DFT results

Compound, Space group, System, Method, Remark, Result, experiment
AgTlO2, R-3m, -, BLYP, without LO-TO splitting, highest-frequency Γ mode without LO–TO splitting 475 1/cm, -
NaTlZn2P2, P-3m1, -, r²SCAN, -, bulk modulus B0 47 GPa, -
orthorhombic Ta3Ti2W3, Immm, -, EAM (force field), without LO-TO splitting, highest-frequency Γ mode without LO–TO splitting 318 1/cm, -
ordered Hf0.75Ti0.25S2, -, "two-dimensional structure, in the Hf3TiSe8 lattice", HSE06, -, computed minimum direct energy gap 1.830 eV, -
tetragonal Au2BaO2, I41/amd, -, WC, -, cell volume per atom 19 Å³/atom, -
tetragonal CoNbSe2, P-4m2, -, HSEsol, -, magnetic moment per atom 0.2 μ_B/atom, -
hexagonal Au2U, P6/mmm, -, HISS, not the ground state; doubtful: it relaxed to a cell whose proportions differ from the given one's by over 8%, lowest Γ-point phonon frequency excluding acoustic modes (imaginary reported as negative) 72.24 1/cm, -
cubic In2O7Si2, Fd-3m, "+2% equibiaxial strain in (001), other strain components zero", HSE06, -, mean nearest-neighbour (NN) spacing 1.884 Å; shortest Si–neighbor distance in the first coordination shell 1.811 Å; distance from silicon to the furthest atom in its first coordination sphere 1.832 Å, -
trigonal HfSe6VZr, P3m1, -, PET-OMat-S (machine-learned potential), -, G_VRH 4.31 GPa; Young's modulus (Voigt–Reuss–Hill average) 12.11 GPa; single-crystal elastic constant C11 47.35 GPa; single-crystal elastic constant C12 41.60 GPa; single-crystal elastic constant C13 12.02 GPa; single-crystal elastic constant C33 16.39 GPa, -
monoclinic Br2Cl4KNiSb, C2, -, M05, -, computed band gap Eg 3.6 eV, -
rhombohedral OZr3, R-3c, +1.5% strain applied along the [11-20] axis, r²SCAN, -, a 5.652 Å; length of lattice vector c 15.53 Å; density 6.649 g/cc; mean nearest-neighbour (NN) spacing 2.266 Å; shortest O–neighbor distance in the first coordination shell 2.257 Å; distance from oxygen to the furthest atom in its first coordination sphere 2.288 Å, "unstrained OZr3 (R-3c): a = 5.63, c = 15.592 Å (diffraction)"
orthorhombic AlCo5NbTi, Pmm2, -, PET-OMat-S (machine-learned potential), -, lowest Γ-point phonon frequency excluding acoustic modes (imaginary reported as negative) 134.6 1/cm, -
orthorhombic CW2, Pnma, -, r²SCAN, -, enthalpy of formation 0.0 eV atom⁻¹, CW2 (P-3m1): formation enthalpy -26.4 kJ/mol (298 K)
tetragonal CLaSi2W2, P4/mmm, -, rVV10, -, enthalpy of formation -0.3 eV atom⁻¹, -
cubic FePtTaTi, F-43m, -, r²SCAN, -, magnetic moment per atom 0.3 μ_B/atom, -
monoclinic Co4NiPd3, Pm, -, MACE-MPA-0 (machine-learned potential), -, lowest Γ-point phonon frequency excluding acoustic modes (imaginary reported as negative) 88.23 1/cm, -